Crystal, Space group, System, Theory, Remark, Result, measured
tetragonal Sc₂OsPb intermetallic, P4/mmm, -, r2SCAN+rVV10, with spin-orbit coupling, decomposition energy (negative if stable) 39 meV atom⁻¹, -
orthorhombic lanthanum tin oxide La₂SnO, Cmcm, temperature: 300, r2SCAN meta-GGA, "without scattering by electrons; metallic, and in good metals electrons carry most of the heat; the lattice part leaves out scattering by electrons, so may be too high", "lattice contribution to the thermal conductivity at room temperature, maximized over direction (Boltzmann equation, r2SCAN functional) 3.85 W m-1 K-1; lattice contribution to the thermal conductivity at room temperature (directional average, single isotope per element, r2SCAN + BTE) 3.24 W m-1 K-1; r2SCAN phonon thermal conductivity in the a direction at room temperature from Boltzmann transport theory 3.85 W m-1 K-1; component of the lattice thermal conductivity tensor along b at room temperature (DFT-r2SCAN, BTE) 2.63 W m-1 K-1; c-axis lattice thermal conductivity at room temperature from the Boltzmann transport equation with r2SCAN 3.18 W m-1 K-1", -
rhombohedral ordered ZnTe₀.₂₅S₀.₇₅(11-20) slab, R3m, -, r2SCAN meta-GGA, -, E_vac − E_VBM 5.40 eV, -
orthorhombic cesium telluride Cs₂Te₃, Cmc2₁, -, r2SCAN+rVV10, -, density 4.83 g/cm^3; decomposition energy (negative if stable) -15 meV atom⁻¹; E_coh 2.74 eV/atom, -
Hf5BN4, I4/m, -, r2SCAN meta-GGA, -, "hyperbolic window width ΔE 0.00 eV; CIE 1976 a,b chroma 28; L* value 70; CIE a* 17; b* 21; lowest plasma energy Ep over electric-field directions 5.74 eV", -
hexagonal hafnium zinc antimonide Hf₅ZnSb₃, P6₃/mcm, -, r2SCAN meta-GGA, -, K0 129 GPa, -
tetragonal lithium scandium oxide LiScO₂, I4₁/amd, -, G0W0 from r2SCAN, -, "calculated min. direct gap (G0W0, incl. SOC) 6.78 eV; calculated direct QP gap minus fundamental QP gap (G_0W_0, SOC included) 0.00 eV", -
orthorhombic Cu₃SeBr₂, Imm2, -, r2SCAN meta-GGA, -, formation energy from the elements -0.30 eV/atom, -
cubic BaZrO3, Pm-3m, -, B3LYP, without LO-TO splitting, highest phonon wavenumber at q = 0 (without LO–TO splitting) 480 1/cm, "highest zone-centre phonon 516 cm⁻¹ (cubic perovskite, single crystal, infrared reflectivity with Kramers-Kronig analysis)"
tetragonal Na₅CoO₂Se, P4/mmm, -, r2SCAN+rVV10, -, V/N 18.8 Å3/atom, -
hexagonal YRh₅ intermetallic, P6/mmm, -, r2SCAN meta-GGA, -, shear elastic modulus 81 GPa; modulus of elasticity 214 GPa, -
double perovskite Sr₂NdBiO₆(001) slab, -, -, r2SCAN meta-GGA, -, γ_surf 1.04 J/m², -
monoclinic In₃Se₂S₂, C2/m, -, "r2SCAN+rVV10, with independent particles", -, extinction coefficient κ of the film at a wavelength of 193 nm 1.99; film refractive index at 193 nm 1.67; thickness giving an optical density (OD) of 3 at a wavelength of 193 nm 54 nm, -
tetragonal ScMn₂Pd₉ intermetallic, P4/mmm, -, r2SCAN meta-GGA, -, shear elastic modulus 58 GPa; modulus of elasticity 156 GPa, -
Au3SnP7, P21/m, "temperature: 300, mass of: P, mass: 137.0", "Boltzmann equation in the hybrid HSE06, with P's mass set to 137", k-mesh untested, HSE06 phonon thermal conductivity in the b direction at room temperature from Boltzmann transport theory with one element's mass artificially altered 1.51 W m-1 K-1; HSE06 phonon thermal conductivity in the c direction at room temperature from the Boltzmann transport equation with the mass of one atomic species changed 1.71 W m-1 K-1, -
Ruddlesden-Popper Ba₃Zr₂S₇, I4/mmm, -, HSE06 hybrid DFT, -, "calculated smallest direct band-gap energy Eg,dir 1.57 eV", "Ba3Zr2S7 (P42/mnm): band gap 1.28 eV (single crystal, 295 K, photoluminescence peak)"